DFT results

With AMSET without the carriers' screening of phonons (r2SCAN's bands fitted to HSE06's, with spin-orbit coupling), we obtain for Cd2CuGaTe4 in I-42m an AMSET-calculated hole mobility μh at 300 K of 109 cm²/Vs, a maximum p-type power factor at 300 K from AMSET of 11.1 μW/(cm K²), a Seebeck coefficient calculated with AMSET at 300 K and a hole concentration of 10¹⁹ cm⁻³ of 254 μV K⁻¹, a figure of merit zT at 300 K and optimal hole doping, using an assumed value of κl of 0.25, an AMSET hole mobility along the second-best axis at 300 K of 116 cm²/Vs and a Fröhlich scattering rate for holes in the pristine material at 300 K of 33.8 per ps.

Calculations on Cu2ScTe4Y in P3m1 (temperature: 300, bands: hse06, carriers: holes, doping: 19) with AMSET without the carriers' screening of phonons (r2SCAN's bands fitted to HSE06's, with spin-orbit coupling) yield an AMSET-calculated hole mobility μh at 300 K of 169 cm²/Vs, an AMSET hole mobility along the second-best axis at 300 K of 105 cm²/Vs, a fraction of hole scattering due to polar phonons in the pure crystal at 300 K of 97 %, a Fröhlich scattering rate for holes in the pristine material at 300 K of 35.6 per ps, a hole mobility at p = 10¹⁹ cm⁻³ and 300 K (AMSET) of 111 cm²/Vs and an AMSET electrical conductivity at 300 K for a hole concentration of 10¹⁹ cm⁻³ of 177 S/cm.

Calculations on ordered Mg0.5Cd0.5Se in Pna21 (temperature: 300, bands: hse06, carriers: holes, doping: 19) with AMSET without the carriers' screening of phonons (r2SCAN's bands fitted to HSE06's, with spin-orbit coupling) yield an AMSET-calculated hole mobility μh at 300 K of 12 cm²/Vs, an AMSET hole mobility along the second-best axis at 300 K of 12 cm²/Vs, a fraction of hole scattering due to polar phonons in the pure crystal at 300 K of 92 %, a Fröhlich scattering rate for holes in the pristine material at 300 K of 111.5 per ps, a hole mobility at p = 10¹⁹ cm⁻³ and 300 K (AMSET) of 9 cm²/Vs and an AMSET electrical conductivity at 300 K for a hole concentration of 10¹⁹ cm⁻³ of 14 S/cm.

Calculations on S2Sc2Se in Fddd (temperature: 300, bands: hse06, carriers: holes, doping: 19) with AMSET (r2SCAN's bands fitted to HSE06's, with spin-orbit coupling) yield an AMSET-calculated hole mobility μh at 300 K of 61.2 cm²/Vs, an AMSET hole mobility along the second-best axis at 300 K of 50 cm²/Vs, a fraction of hole scattering due to polar phonons in the pure crystal at 300 K of 98 %, a Fröhlich scattering rate for holes in the pristine material at 300 K of 57.5 per ps, a hole mobility at p = 10¹⁹ cm⁻³ and 300 K (AMSET) of 71 cm²/Vs and an AMSET electrical conductivity at 300 K for a hole concentration of 10¹⁹ cm⁻³ of 113 S/cm.

With AMSET without the carriers' screening of phonons (r2SCAN's bands fitted to HSE06's, with spin-orbit coupling), we obtain for h-gallium monotelluride an AMSET-calculated hole mobility μh at 300 K of 339 cm²/Vs, a Seebeck coefficient calculated with AMSET at 300 K and a hole concentration of 10¹⁹ cm⁻³ of 159 μV K⁻¹, an AMSET hole mobility along the second-best axis at 300 K of 156 cm²/Vs, a Fröhlich scattering rate for holes in the pristine material at 300 K of 19.8 per ps, a fraction of hole scattering due to polar phonons in the pure crystal at 300 K of 86 % and a thermoelectric power factor (PF) anisotropy ratio, best/worst axis, with hole doping optimized for the best axis (AMSET, T = 300 K) of 3.8. In experiments on GaTe (monoclinic, C2/m), the hole mobility is 40 cm²/(V s).

Calculations on Al4GeSb2Te in I-42m with AMSET without the carriers' screening of phonons (r2SCAN's bands fitted to HSE06's, with spin-orbit coupling) yield an AMSET-calculated hole mobility μh at 300 K of 303 cm²/Vs, a maximum p-type power factor at 300 K from AMSET of 15.6 μW/(cm K²), a Seebeck coefficient calculated with AMSET at 300 K and a hole concentration of 10¹⁹ cm⁻³ of 244 μV K⁻¹, a figure of merit zT at 300 K and optimal hole doping, using an assumed value of κl of 0.33, an AMSET hole mobility along the second-best axis at 300 K of 328 cm²/Vs and a Fröhlich scattering rate for holes in the pristine material at 300 K of 11.2 per ps.

With AMSET in r2SCAN with spin-orbit coupling, we obtain for CdAlSbTe in R3m (temperature: 300, carriers: holes, doping: 19) an AMSET-calculated hole mobility μh at 300 K of 153 cm²/Vs, a Seebeck coefficient calculated with AMSET at 300 K and a hole concentration of 10¹⁹ cm⁻³ of 209 μV K⁻¹ and a maximum p-type power factor at 300 K from AMSET of 18.2 μW/(cm K²).

With AMSET in r2SCAN with spin-orbit coupling, we obtain for chalcopyrite copper aluminum selenide (temperature: 300, carriers: holes, doping: 19) an AMSET-calculated hole mobility μh at 300 K of 60 cm²/Vs and a Seebeck coefficient calculated with AMSET at 300 K and a hole concentration of 10¹⁹ cm⁻³ of 304 μV K⁻¹.

Calculations on AgInTe4Zn2 in I-42m with AMSET without the carriers' screening of phonons (r2SCAN's bands fitted to HSE06's, with spin-orbit coupling) yield an AMSET-calculated hole mobility μh at 300 K of 103 cm²/Vs, a maximum p-type power factor at 300 K from AMSET of 10.0 μW/(cm K²), a Seebeck coefficient calculated with AMSET at 300 K and a hole concentration of 10¹⁹ cm⁻³ of 245 μV K⁻¹, a figure of merit zT at 300 K and optimal hole doping, using an assumed value of κl of 0.22, an AMSET hole mobility along the second-best axis at 300 K of 111 cm²/Vs and a Fröhlich scattering rate for holes in the pristine material at 300 K of 35.0 per ps.

Calculations on Ga4GeSb2Te in I-42m with AMSET without the carriers' screening of phonons (r2SCAN's bands fitted to HSE06's, with spin-orbit coupling) yield an AMSET-calculated hole mobility μh at 300 K of 511 cm²/Vs, a maximum p-type power factor at 300 K from AMSET of 20.7 μW/(cm K²), a Seebeck coefficient calculated with AMSET at 300 K and a hole concentration of 10¹⁹ cm⁻³ of 218 μV K⁻¹, a figure of merit zT at 300 K and optimal hole doping, using an assumed value of κl of 0.41, an AMSET hole mobility along the second-best axis at 300 K of 521 cm²/Vs and a Fröhlich scattering rate for holes in the pristine material at 300 K of 9.3 per ps.

With AMSET in r2SCAN, we obtain for Rb2TiTeO6 in R3 (temperature: 300, carriers: holes, doping: 19) an AMSET-calculated hole mobility μh at 300 K of 0.4 cm²/Vs, a Seebeck coefficient calculated with AMSET at 300 K and a hole concentration of 10¹⁹ cm⁻³ of 589 μV K⁻¹ and a maximum p-type power factor at 300 K from AMSET of 3.0 μW/(cm K²).

Calculations on Rb5AuI4 in I4/mmm (temperature: 300, bands: hse06, carriers: holes, doping: 19) with AMSET (r2SCAN's bands fitted to HSE06's, with spin-orbit coupling) yield an AMSET-calculated hole mobility μh at 300 K of 0.79 cm²/Vs, an AMSET hole mobility along the second-best axis at 300 K of 1 cm²/Vs, a fraction of hole scattering due to polar phonons in the pure crystal at 300 K of 96 %, a Fröhlich scattering rate for holes in the pristine material at 300 K of 736.2 per ps, a hole mobility at p = 10¹⁹ cm⁻³ and 300 K (AMSET) of 1 cm²/Vs and an AMSET electrical conductivity at 300 K for a hole concentration of 10¹⁹ cm⁻³ of 2 S/cm.

Calculations on P2Rb2Sn in Ibam with AMSET without the carriers' screening of phonons (r2SCAN's bands fitted to HSE06's, with spin-orbit coupling) yield an AMSET-calculated hole mobility μh at 300 K of 5 cm²/Vs, a maximum p-type power factor at 300 K from AMSET of 1.3 μW/(cm K²), a Seebeck coefficient calculated with AMSET at 300 K and a hole concentration of 10¹⁹ cm⁻³ of 335 μV K⁻¹, a figure of merit zT at 300 K and optimal hole doping, using an assumed value of κl of 0.04, an AMSET hole mobility along the second-best axis at 300 K of 5 cm²/Vs and a Fröhlich scattering rate for holes in the pristine material at 300 K of 260.8 per ps.

With AMSET without the carriers' screening of phonons (r2SCAN's bands fitted to HSE06's, with spin-orbit coupling), we obtain for Ag2SeSiTe2 in Cmc21 (temperature: 300, bands: hse06, carriers: holes, doping: 19) an AMSET-calculated hole mobility μh at 300 K of 40 cm²/Vs, an AMSET hole mobility along the second-best axis at 300 K of 27 cm²/Vs, a fraction of hole scattering due to polar phonons in the pure crystal at 300 K of 87 %, a Fröhlich scattering rate for holes in the pristine material at 300 K of 47.5 per ps, a hole mobility at p = 10¹⁹ cm⁻³ and 300 K (AMSET) of 27 cm²/Vs and an AMSET electrical conductivity at 300 K for a hole concentration of 10¹⁹ cm⁻³ of 44 S/cm.

With AMSET without the carriers' screening of phonons (r2SCAN's bands fitted to HSE06's, with spin-orbit coupling), we obtain for Cu2MgSe3SiTe in Cm an AMSET-calculated hole mobility μh at 300 K of 96 cm²/Vs, a maximum p-type power factor at 300 K from AMSET of 9.6 μW/(cm K²), a Seebeck coefficient calculated with AMSET at 300 K and a hole concentration of 10¹⁹ cm⁻³ of 257 μV K⁻¹, a figure of merit zT at 300 K and optimal hole doping, using an assumed value of κl of 0.17, an AMSET hole mobility along the second-best axis at 300 K of 78 cm²/Vs and a Fröhlich scattering rate for holes in the pristine material at 300 K of 30.1 per ps.

With AMSET without the carriers' screening of phonons (r2SCAN's bands fitted to HSE06's, with spin-orbit coupling), we obtain for wurtzite-stannite copper zinc tin sulphide an AMSET-calculated hole mobility μh at 300 K of 66 cm²/Vs, a Seebeck coefficient calculated with AMSET at 300 K and a hole concentration of 10¹⁹ cm⁻³ of 301 μV K⁻¹, an AMSET hole mobility along the second-best axis at 300 K of 33 cm²/Vs, a Fröhlich scattering rate for holes in the pristine material at 300 K of 28.2 per ps, a fraction of hole scattering due to polar phonons in the pure crystal at 300 K of 92 % and an AMSET electrical conductivity at 300 K for a hole concentration of 10¹⁹ cm⁻³ of 47 S/cm. Experimentally, Cu2ZnSnS4 (I-4) has a hole mobility of 25.1 cm²/(V s) (3.2e+16 carriers per cm³, 300 K, Hall mobility, van der Pauw Hall effect).

Calculations on CaGa2N2 in R-3m with AMSET without the carriers' screening of phonons (r2SCAN's bands fitted to HSE06's, with spin-orbit coupling) yield an AMSET-calculated hole mobility μh at 300 K of 292 cm²/Vs, a maximum p-type power factor at 300 K from AMSET of 7.5 μW/(cm K²), a Seebeck coefficient calculated with AMSET at 300 K and a hole concentration of 10¹⁹ cm⁻³ of 217 μV K⁻¹, a figure of merit zT at 300 K and optimal hole doping, using an assumed value of κl of 0.21, an AMSET hole mobility along the second-best axis at 300 K of 69 cm²/Vs and a Fröhlich scattering rate for holes in the pristine material at 300 K of 13.9 per ps.

Calculations on Ag2AlGaO4 in P-3m1 (temperature: 300, bands: hse06, carriers: holes, doping: 19) with AMSET (r2SCAN's bands fitted to HSE06's, with spin-orbit coupling) yield an AMSET-calculated hole mobility μh at 300 K of 11 cm²/Vs, an AMSET hole mobility along the second-best axis at 300 K of 13 cm²/Vs, a fraction of hole scattering due to polar phonons in the pure crystal at 300 K of 53 %, a Fröhlich scattering rate for holes in the pristine material at 300 K of 42.6 per ps, a hole mobility at p = 10¹⁹ cm⁻³ and 300 K (AMSET) of 8 cm²/Vs and an AMSET electrical conductivity at 300 K for a hole concentration of 10¹⁹ cm⁻³ of 12 S/cm.

With AMSET in r2SCAN with spin-orbit coupling, we obtain for CdBeS2 in Pna21 (temperature: 300, carriers: holes, doping: 19) an AMSET-calculated hole mobility μh at 300 K of 18 cm²/Vs, a Seebeck coefficient calculated with AMSET at 300 K and a hole concentration of 10¹⁹ cm⁻³ of 327 μV K⁻¹ and a maximum p-type power factor at 300 K from AMSET of 14.3 μW/(cm K²).

With AMSET without the carriers' screening of phonons (r2SCAN's bands fitted to HSE06's, with spin-orbit coupling), we obtain for ordered Mg0.5Hg0.5Se in Pmn21 an AMSET-calculated hole mobility μh at 300 K of 19 cm²/Vs, a maximum p-type power factor at 300 K from AMSET of 4.6 μW/(cm K²), a Seebeck coefficient calculated with AMSET at 300 K and a hole concentration of 10¹⁹ cm⁻³ of 324 μV K⁻¹, a figure of merit zT at 300 K and optimal hole doping, using an assumed value of κl of 0.13, an AMSET hole mobility along the second-best axis at 300 K of 9 cm²/Vs and a Fröhlich scattering rate for holes in the pristine material at 300 K of 156.9 per ps.